Computed values

## Cd2Zn4S2TeSe3 in Cm, +2% uniaxial strain along [001]
PBEsol results
direction-averaged hole mass m<sub>h</sub> (harmonic mean): 0.223 m₀
strain energy per atom: 1.822 meV atom⁻¹
tension-positive uniaxial stress: 1.315 GPa

## MoGa in Pnma
r2SCAN-L results
computed band gap E<sub>g</sub>: 0.0 eV

## V<sub>5</sub>RuGe<sub>2</sub> in P-4m2
r2SCAN+SOC results
mean atomic volume: 13 Å³ per atom

## Hf3Sn2 in P4/mbm
PBEsol results
frequency of the lowest Γ-point optical mode (negative values denote imaginary frequencies): 64.81 1/cm

## InGa<sub>5</sub>P<sub>2</sub>As<sub>4</sub> in Pm, -1.2% biaxial strain in the (001) plane
HSE06 results
longest P bond length in the first coordination shell: 2.539 Å
ε<sub>zz</sub> (z normal to the (001) plane): 0.562 %

## Cd<sub>3</sub>HgS<sub>2</sub>Se<sub>2</sub> in R3m
r2SCAN results
direction-averaged hole mass m<sub>h</sub> (harmonic mean): 0.201 m₀

## Ta<sub>3</sub>Ru<sub>4</sub>Cu in Pmmm, +1% uniaxial strain along [001]
r2SCAN results
mean atomic volume: 15 Å³ per atom

## SiGe in P-4m2, +1.5% biaxial strain in the (100) plane
B3LYP results
computed direct gap E<sub>g</sub>,dir: 1.680 eV
median optical transition energy: 5.028 eV

## CuV<sub>3</sub>O<sub>8</sub> in C2/m, -1% biaxial strain in the (010) plane
HSE06 results
remark: doubtful
computed direct gap E<sub>g</sub>,dir: 2.653 eV
largest on-site spin moment: 0.968 Bohr magnetons

## In3GaSe3S in R3m, +1.2% shear strain between [11-20] and [0001]
LDA results
direction-averaged hole mass m<sub>h</sub> (harmonic mean): 0.131 m₀

## Fe<sub>14</sub>CoCd in Cmmm, -1.2% biaxial strain in the (001) plane
r2SCAN results
longest Fe bond length in the first coordination shell: 3.020 Å
ε<sub>zz</sub> (z normal to the (001) plane): 0.863 %

## Nb<sub>5</sub>Ir<sub>7</sub> in Pmm2, +1.2% biaxial strain in the (001) plane
LDA results
computed band gap E<sub>g</sub>: 0.0 eV

## WNi<sub>3</sub> in Pm-3n
PBEsol results
mean atomic volume: 12 Å³ per atom

## Sr<sub>6</sub>AgPt in R-3
PBEsol results
mean atomic volume: 43 Å³ per atom

## Mo2Mn in I4/mmm, on the lattice of Nb2Mn
PBEsol results
magnetic moment: 0.5 μ_B/atom

## YPdAl5 in P4/mmm, -0.5% uniaxial strain along [100]
HSE06 results
density of states within about 0.2 eV of the Fermi energy: 0.268 states/eV per atom
strain energy per atom: 0.278 meV atom⁻¹
tension-positive uniaxial stress: -1.005 GPa

## Zn2CdS3 in Cmc21
PBEsol results
enthalpy of formation: -0.8 eV/atom

## CaNiSn in P4/nmm, +2% uniaxial strain along [001]
PBEsol results
mean atomic volume: 22 Å³ per atom

## Y<sub>3</sub>Sc<sub>3</sub>Al<sub>2</sub>N<sub>8</sub> in R3m, +1.5% uniaxial strain along [1-100]
PET-OMAD-S (machine-learned potential) results
strain energy per atom: 2.234 meV atom⁻¹
tension-positive uniaxial stress: 4.024 GPa

## L10 NiMn, on the lattice of RuMn
PBEsol results
bulk modulus: 97 GPa

## NbTa<sub>2</sub>W<sub>8</sub> in C2/m
HSE06 results
computed band gap E<sub>g</sub>: 0.0 eV

## C4H5BrN2O in P-1, at 1 GPa
rVV10 results
mean atomic volume: 10 Å³ per atom
experiment: C4H5BrN2O (P-1) at ambient pressure: volume = 11.53 Å³/atom (293 K, diffraction)

## Cu<sub>4</sub>Co<sub>8</sub>Sn<sub>3</sub>Si in R-3m, at 8 GPa
PBEsol results
remark: doubtful: the average over energy may be far from the value at the Fermi level itself, and can even change the other way
density of states within about 0.4 eV of the Fermi energy: 1.017 states/eV per atom

## Co<sub>6</sub>CuAg in Pmm2
r2SCAN+rVV10 results
magnetic moment: 1.4 μ_B/atom

## R-diniobium pentoxide in C2/m, +1.5% biaxial strain in the (100) plane
r2SCAN results
mean atomic volume: 14 Å³ per atom
experiment: unstrained Nb2O5 (C2/m): volume = 14.64 Å³/atom (diffraction)

## MoPd2 in Cmcm
r2SCAN results
density of states within about 0.2 eV of the Fermi energy: 0.522 states/eV per atom

## Na2MnSnSe4 in I-4, -2.4% uniaxial strain along [001]
HSE06 results
largest on-site spin moment: 4.412 Bohr magnetons

## HfTa<sub>2</sub>Pt<sub>2</sub>S<sub>10</sub> in C2/m, +4.5% biaxial strain in the (001) plane, other dimensions held
LDA results
density of states within about 0.4 eV of the Fermi energy: 0.350 states/eV per atom

## AgCu in P4/mmm, -1% uniaxial strain along [100]
PBEsol results
computed band gap E<sub>g</sub>: 0.0 eV

## Rb<sub>4</sub>KNaBi<sub>2</sub> in P-6m2
PET-OMAD-S (machine-learned potential) results
enthalpy of formation: -0.4 eV/atom

## ScZr<sub>2</sub>Rh<sub>4</sub>Zn in R-3m, +1.5% biaxial strain in the (11-20) plane
PBEsol results
density of states within about 0.2 eV of the Fermi energy: 0.611 states/eV per atom
strain energy per atom: 4.057 meV atom⁻¹
⟨σ<sub>∥</sub>⟩ (tension positive): 2.753 GPa

## Sc<sub>3</sub>GaO in Pmmm
PBEsol results
computed band gap E<sub>g</sub>: 0.0 eV